First-principles data

Formula	Space group	System	expt.	Method	Remark	Volume per atom [A^3/atom]
CoNi3GeSi3	R3	+1.5% biaxial strain in the (0001) plane	-	DFT-HSE06	-	11.4
SrAgAs	P-6m2, no. 187	-	SrAgAs (P63/mmc): volume 24.55 Å³/atom (diffraction)	PET-OMAD-S (machine-learned potential)	-	24.5
Re5Fe3	Cmmm, no. 65	-	-	DFT-PBEsol	-	12.9
HfCuGa2	Cmcm, no. 63	-	-	DFT-HSE06	-	15.9
SrCaPd2In4Si2	C2	-	-	DFT-r2SCAN	-	22.3
CrCu2ZnN	P4/mmm, no. 123	-	-	DFT-r2SCAN	doubtful	11.9
YCoZn4	F-43m, no. 216	-	-	PET-MAD-S 1.6 (machine-learned potential)	-	15.3
Au2ZnGeS4	Pmn21, no. 31	-	-	DFT-PBEsol	-	20.7
Mn2FeZn3	P4/mmm	-	-	SevenNet-l3i5 (machine-learned potential)	not the ground state	13.4
B19 VPt	-	-	VPt (P4/mmm): volume 14.08 Å³/atom (diffraction)	DFT (LDA)	-	13.5
In5AlP5Sb	P3m1, no. 156	ε_[1-100] = -1%, uniaxial	-	PET-OMat-S (machine-learned potential)	-	26.8
PbCd4Te5	I4/mmm, no. 139	-	-	DFT-PBEsol	-	28.3
Ga2S2Te	I41md	-	-	DFT-r2SCAN	-	26.0
C4H6O2	P21/c	at 6 GPa	C4H6O2 (P21/c) at ambient pressure: volume 8.96 Å³/atom (180 K, diffraction)	rVV10	-	6.8
BaAgAlF6	P312	at 3 GPa	-	DFT-PBEsol	-	15.4
SrB2PbS6	R-3, no. 148	-	-	DFT-PBEsol	-	23.5